Task: estimate the AM05 result for ScGaAl2N4 in P3m1 (P3m1 order with 30% unlike pairs).
Answer: mean atomic volume 11.6 Å³ per atom

Q: What does GW (G0W0@PBE) give for rutile SnO2 in P42/mnm?
A: The calculated direct band gap is 2.325 eV.
When it is measured, the band gap is 3.6 eV (n-type).

Q: What does PBE+D3(BJ) give for SrH4O3 in Pmc21 (-1.6% biaxial strain in the (100) plane)?
A: The a is 3.712 angstrom, the unit cell dimension b is 6.032 angstrom, the c-axis length is 6.523 angstrom, the mass per unit volume is 3.175 g/cm^3, the average nearest-neighbor distance ⟨d<sub>NN</sub>⟩ is 1.196 angstrom and the smallest first-neighbour distance of hydrogen is 0.975 angstrom.

Q: What does PET-OMAD-S (machine-learned potential) give for BaCuO2 in Cmcm?
A: The mean atomic volume is 16.2 Å³ per atom.

Task: estimate the optB88-vdW result for K<sub>2</sub>HN in R3m.
Answer: calculated energy gap 0.66 eV

Q: What does SCAN give for Ga<sub>6</sub>P<sub>5</sub>As in C222 (remark: doubtful)?
A: The m<sub>e</sub>* is 0.41 m_0.

Task: estimate the DFT (r2SCAN) result for Ta3Nb3C2S4 in P-3m1.
Answer: mass per unit volume 9.353 g/cm^3, average nearest-neighbor distance ⟨d<sub>NN</sub>⟩ 2.390 angstrom, a 3.150 angstrom, c-axis length 20.12 angstrom and avg. NN distance at the S site (6 neighbors) 2.626 angstrom

Q: What does DFT-PBEsol give for Hf<sub>3</sub>Zr<sub>2</sub>O<sub>10</sub> in R-3m (+3% biaxial strain parallel to (10-10))?
A: The a is 3.509 angstrom, the c-axis length is 44.95 angstrom, the mass per unit volume is 8.866 g/cm^3, the average nearest-neighbor distance ⟨d<sub>NN</sub>⟩ is 2.141 angstrom, the smallest first-neighbour distance of oxygen is 2.135 angstrom and the largest O–ligand distance in the first coordination shell is 2.258 angstrom.

Q: What does DFT-PBE give for C15 CaAl2 in Fd-3m?
A: The mass per unit volume is 2.428 g/cm^3, the average nearest-neighbor distance ⟨d<sub>NN</sub>⟩ is 2.996 angstrom, the a is 8.013 angstrom and the avg. NN distance at the Al site (6 neighbors) is 2.833 angstrom.
In experiments on it, the density is 2.405 g/cm³ (X-ray density) and a = 8.02 Å (C15 Laves).

Task: estimate the DFT-PBE result for TaNbC in P3m1 (-3% biaxial strain parallel to (11-20)) (remark: doubtful).
Answer: average electron speed at the Fermi level 3.284 10⁵ m/s

Task: estimate the DFT (LDA) result for Ga2AsBr in R3m.
Answer: hole effective mass (harmonic mean over directions) 0.552 m_0

Q: What does DFT-PBE give for SrPbTi<sub>2</sub>O<sub>6</sub> in P4/mmm (uniaxial strain ∥ [001]: -2%)?
A: The strain-induced change in total energy is 4.014 meV per atom and the uniaxial stress (+ tensile, − compressive) is -5.261 GPa.

Task: estimate the DFT (r2SCAN) result for SnSi4Ge5 in I-4m2.
Answer: formation enthalpy 0.06 eV/atom

Q: What does DFT-PBE give for Hf<sub>2</sub>NbMoSi<sub>4</sub> in Pmmm?
A: The density of states within about 0.2 eV of the Fermi energy is 0.636 states/eV per atom.

Task: estimate the DFT (LDA) result for vacancy-ordered double perovskite Rb<sub>2</sub>SnBr<sub>6</sub> in Fm-3m.
Answer: calculated direct band gap 0.512 eV

Q: What does DFT-PBEsol give for InGaAs<sub>2</sub> in P3m1 (-1.5% biaxial strain parallel to (0001))?
A: The strain-induced change in total energy is 4.832 meV per atom and the mean in-plane normal stress in the tension-positive convention is -2.038 GPa.

Task: estimate the rSCAN result for an atomically thin sheet of MoSeTe (uniaxial ΔL/L<sub>0</sub> = +1.5% along the in-plane direction orthogonal to a shortest lattice vector) (remark: doubtful).
Answer: electron affinity 4.54 eV

Q: What does hybrid DFT (HSE06) give for CaSrTi2O6 in Amm2?
A: The calculated direct band gap is 3.895 eV.

Q: What does PBE+D3 give for Ga<sub>2</sub>Al<sub>3</sub>P<sub>3</sub>As<sub>2</sub> in Cm (-1.5% biaxial strain parallel to (100))?
A: The m<sub>e</sub>* is 0.35 m_0.

Task: estimate the r2SCAN+D3(BJ) result for SrPbBr4 in P4/nmm (at 2 GPa).
Answer: a 5.561 angstrom, c-axis length 11.39 angstrom, mass per unit volume 5.793 g/cm^3, average nearest-neighbor distance ⟨d<sub>NN</sub>⟩ 2.971 angstrom, smallest first-neighbour distance of lead 2.817 angstrom and largest Pb–ligand distance in the first coordination shell 2.936 angstrom

Task: estimate the DFT-PBE result for NiMo in P2/m.
Answer: formation enthalpy 0.05 eV/atom

Q: What does DFT-PBE give for LaMn4P4 in I4/m?
A: The mean atomic volume is 14.2 Å³ per atom.

Task: estimate the MACE-MPA-0 (machine-learned potential) result for Ga<sub>3</sub>InO<sub>6</sub> in R3.
Answer: polycrystalline shear modulus in the Voigt-Reuss-Hill approximation 75.04 GPa, Young's modulus E in the Hill approximation 197.4 GPa, c<sub>11</sub> 313.7 GPa, c<sub>12</sub> 152.0 GPa, c<sub>13</sub> 105.6 GPa and c<sub>33</sub> 264.7 GPa

Task: estimate the PW91 result for Ge<sub>5</sub>SiN<sub>8</sub> in R-3m.
Answer: m<sub>e</sub>* 0.32 m_0

Task: estimate the DFT (LDA) result for Ge4S2SeTe in Pm (+1% biaxial strain in the (001) plane).
Answer: m<sub>e</sub>* 0.16 m_0

Q: What does DFT (LDA) give for tetragonal PtS (+3% biaxial strain parallel to (100))?
A: The strain-induced change in total energy is 29.71 meV per atom and the mean in-plane normal stress in the tension-positive convention is 8.621 GPa.

Q: What does MACE-MPA-0 (machine-learned potential) give for MnFeNi<sub>6</sub> in Pmm2?
A: The softest optical mode frequency at q = 0 (negative if unstable) is 127.5 cm⁻¹.

Q: What does rSCAN give for Ni<sub>2</sub>CoPd in P-6m2?
A: The density of states within about 0.2 eV of the Fermi energy is 1.080 states/eV per atom, the average electron speed at the Fermi level is 3.180 10⁵ m/s, the spin polarization near E<sub>F</sub> is -70.01 % and the largest atomic spin magnetic moment is 2.038 Bohr magnetons.

Task: estimate the DFT-PBEsol result for Al<sub>2</sub>PSb in R3m (P = 2 GPa).
Answer: mean atomic volume 23.9 Å³ per atom

Q: What does BKS (force field) give for high quartz (SiO<sub>2</sub>) (-1% biaxial strain parallel to (0001))?
A: The mean atomic volume is 13.7 Å³ per atom.
Measurements on unstrained SiO2 (P6222) find a volume of 13.23 Å³/atom (diffraction).

Task: estimate the PW91 result for alpha-MnTe (uniaxial strain ∥ [0001]: -3%).
Answer: largest atomic spin magnetic moment 4.223 Bohr magnetons
As measured, unstrained MnTe (NiAs type, P63/mmc) has an ordered moment of 5 μB (for Mn).

Task: estimate the EAM (force field) result for Co2Cu3 in R-3m.
Answer: polycrystalline shear modulus in the Voigt-Reuss-Hill approximation 55.28 GPa, Young's modulus E in the Hill approximation 146.6 GPa, c<sub>11</sub> 243.5 GPa, c<sub>12</sub> 104.9 GPa, c<sub>13</sub> 79.35 GPa and c<sub>33</sub> 246.7 GPa